B<sub>5</sub>P<sub>2</sub>AsSb<sub>2</sub> [#44]; vdW-DF; theoretical smallest direct gap 0.799 eV
Cd<sub>2</sub>Mg<sub>6</sub>S<sub>5</sub>Te<sub>3</sub> [#156], biaxially strained by -1% in the (0001) plane; hybrid DFT (HSE06); theoretical smallest direct gap 1.310 eV; hole mass (harmonic mean over directions) 0.373 m_e; energy relative to the unstrained cell 1.585 meV/atom; mean in-plane stress, positive in tension -0.888 GPa
α-cristobalite GeO2 [P41212], -0.8% uniaxial strain along [110]; evGW0@r²SCAN; theoretical smallest direct gap 6.718 eV; vs experiment: unstrained GeO2 (rutile, P42/mnm): band gap 4.68 eV
C<sub>26</sub>H<sub>12</sub>F<sub>2</sub>N<sub>2</sub>O<sub>4</sub> [#14], at p = 2 GPa; HISS; theoretical smallest direct gap 2.515 eV
ZrS<sub>3</sub> (zirconium trisulfide) [#11], uniaxial strain ∥ [001]: -2.25%; HSE06+D3; theoretical smallest direct gap 2.058 eV; hole mass (harmonic mean over directions) 0.774 m_e; energy relative to the unstrained cell 1.279 meV/atom; uniaxial stress, positive in tension -0.804 GPa; vs experiment: unstrained ZrS3 (P21/m): hole mass 0.87 m_e (along b, nano-ARPES); unstrained ZrS3 (ZrSe3 type, P21/m): smallest direct gap 2.57 eV (single crystal, E perpendicular to b, optical absorption)
ordered TlBr<sub>0.8</sub>I<sub>0.2</sub> [#12], biaxially strained by -1.5% in the (001) plane; GW (G₀W₀@PBEsol); theoretical smallest direct gap 2.971 eV
CsKCd<sub>2</sub>As<sub>2</sub> [#156]; hybrid DFT (HSE06); theoretical smallest direct gap 0.274 eV
2H-CuAlO2 [P63/mmc], +2.4% uniaxial strain along [11-20], other dimensions held; hybrid DFT (HSE06); theoretical smallest direct gap 3.996 eV; energy relative to the unstrained cell 5.050 meV/atom; uniaxial stress, positive in tension 6.803 GPa
CdSbS<sub>2</sub>Cl [#12]; HSE12; theoretical smallest direct gap 2.619 eV; hole mass (harmonic mean over directions) 1.330 m_e; shear modulus (Hill average) 17.33 GPa; Young's modulus (Hill average) 42.78 GPa; Poisson's ratio (Hill average) 0.234; longitudinal speed of sound in a polycrystal 3.329 km/s
SiSeS [#6]; DSH; theoretical smallest direct gap 4.666 eV
Ag2GeS3 [Cmc21], -3.6% uniaxial strain along [010]; optB86b-vdW; theoretical smallest direct gap 0.742 eV; vs experiment: unstrained Ag2GeS3 (Cmc21): smallest direct gap 2.13 eV (powder, UV-vis diffuse reflectance)
Ba<sub>2</sub>CaS<sub>3</sub> [#164]; DFT (LDA); theoretical smallest direct gap 2.078 eV
SiH2Br2 [C2/c], at 2 GPa; HISS; theoretical smallest direct gap 6.597 eV; hole mass (harmonic mean over directions) 1.810 m_e
Pb<sub>3</sub>Zn<sub>2</sub>S<sub>5</sub> [#160]; hybrid DFT (HSE06); theoretical smallest direct gap 1.736 eV
ordered W<sub>0.75</sub>Mo<sub>0.25</sub>O<sub>3</sub> [#107], at p = 12 GPa; B3LYP; theoretical smallest direct gap 1.903 eV
Na<sub>2</sub>Zn<sub>2</sub>AsP [#115]; HSEsol; theoretical smallest direct gap 1.014 eV
TlPS<sub>3</sub> [#71]; hybrid DFT (HSE06); theoretical smallest direct gap 2.892 eV; median energy of the optical transitions 6.893 eV
Ca2GaTaO6 [I4/m]; HSE06@PBE; theoretical smallest direct gap 6.194 eV
antiperovskite Ca<sub>3</sub>SnO [#221], biaxially strained by +0.75% in the (110) plane; hybrid DFT (HSE06); theoretical smallest direct gap 0.439 eV; energy relative to the unstrained cell 0.915 meV/atom; mean in-plane stress, positive in tension 1.069 GPa
C7H8N4S [P21]; rVV10 (remark: doubtful: the cell isn't fully relaxed); theoretical smallest direct gap 2.572 eV
C<sub>28</sub>H<sub>12</sub>F<sub>4</sub>N<sub>4</sub>O<sub>2</sub>S<sub>2</sub> [#2]; HSEsol; theoretical smallest direct gap 0.756 eV
Rb<sub>2</sub>Al<sub>2</sub>Se<sub>3</sub>S [#1], at p = 4 GPa; WC; theoretical smallest direct gap 3.016 eV
2H-copper gallium oxide [#194]; GW (G₀W₀@PBEsol); theoretical smallest direct gap 3.025 eV; vs experiment: CuGaO2 (Pna21): optical gap 1.47 eV (at an unstated temperature, by diffuse reflectance, on a powder)
Sr<sub>2</sub>PbO<sub>2</sub>S<sub>2</sub> [#12]; HLE17; theoretical smallest direct gap 1.618 eV
Mg<sub>2</sub>SnSiAs<sub>4</sub> [#82], +2% (100) biaxial strain, out-of-plane dimension fixed; hybrid DFT (HSE06); theoretical smallest direct gap 1.670 eV; median energy of the optical transitions 4.582 eV; energy relative to the unstrained cell 7.969 meV/atom; mean in-plane stress, positive in tension 2.435 GPa
TeAsCl [#156]; GLLB-SC; theoretical smallest direct gap 2.034 eV
Si3C4 [C2/m], +4.5% shear strain between [100] and [010]; PBE0; theoretical smallest direct gap 3.147 eV
BaPb<sub>2</sub>Te<sub>3</sub> [#164], biaxially strained by +1% in the (0001) plane; DFT (r2SCAN); theoretical smallest direct gap 1.573 eV
GaAl4BP6 [Cm]; GW (G₀W₀@PBEsol); theoretical smallest direct gap 1.849 eV
ordered TiCl<sub>1.5</sub>Br<sub>1.5</sub> [#38], biaxially strained by +1.5% in the (010) plane; rev-vdW-DF2 (remark: doubtful: the gap is so narrow that the bands may be crossed or inverted); theoretical smallest direct gap 0.096 eV
H<sub>3</sub>CdSI<sub>3</sub> [#1]; B1WC; theoretical smallest direct gap 3.078 eV
C12H4F4I2O2 [P-1]; optPBE-vdW (remark: doubtful: the cell isn't fully relaxed); theoretical smallest direct gap 1.032 eV